First-principles data

formula & symmetry & method & bulk modulus K [GPa] & observed \\
\hline
tetragonal Ga$_5$CuTi$_4$ & P4/mmm, No. 123 & r²SCAN & 128 & - \\
CaMn4Al8 & I4/mmm & r²SCAN & 82 & - \\
tetragonal Zr$_2$As$_3$Se & P4mm, No. 99 & r²SCAN & 116 & - \\
orthorhombic NiHfAs & Pnma, No. 62 & r²SCAN & 179 & - \\
tetragonal La$_9$Sb$_5$O$_5$ & P4/n, No. 85 & r²SCAN+rVV10 & 74 & - \\
triclinic Mo$_7$VBa$_{24}$O$_{48}$ & P1, No. 1 & r²SCAN & 91 & - \\
monoclinic MoGa$_{16}$La$_7$O$_{36}$ & Cm, No. 8 & r²SCAN & 132 & - \\
Zr3AlC & Cmcm & PBEsol & 131 & - \\
monoclinic Mo$_8$VZr$_7$O$_{32}$ & C2, No. 5 & r²SCAN+U & 220 & - \\
Ba3Ga2N4 & Pnna & r²SCAN+rVV10 & 84 & - \\
2H-AlCuO$_2$ & P6$_3$/mmc, No. 194 & PBEsol & 182 & AlCuO2 (R-3m): bulk modulus 200 GPa (high-pressure X-ray diffraction) \\
orthorhombic Zr$_2$Hf$_3$Ge$_3$ & Cmcm, No. 63 & r²SCAN & 136 & - \\
La3Pd4Zn4 & Immm & r²SCAN+rVV10 & 90 & - \\
PbPtS & P213 & r²SCAN & 111 & - \\
hexagonal GaPtTh & P$\bar{6}$2m, No. 189 & r²SCAN & 129 & - \\
triclinic V$_2$Cu$_5$O$_{10}$ & P$\bar{1}$, No. 2 & r²SCAN+U+rVV10 & 72 & - \\
rhombohedral GaPt$_3$Sc$_4$ & R$\bar{3}$m, No. 166 & r²SCAN & 130 & - \\
RbHgAs & P63/mmc & r²SCAN+rVV10 & 31 & - \\
tetragonal RuLaSi$_3$ & I4mm, No. 107 & r²SCAN+rVV10 & 123 & - \\
TbB & R-3m & r²SCAN+D4 & 79 & - \\
Ti8Mo2Rh & C2/m & r²SCAN & 146 & - \\
HgC4N2H14Cl4 & P21/c & r²SCAN+D4 & 20 & - \\
Cd2PdDy & #63 & r²SCAN & 86 & - \\
monoclinic CrCu$_{16}$Bi$_7$O$_{32}$ & C2, No. 5 & r²SCAN+U & 146 & - \\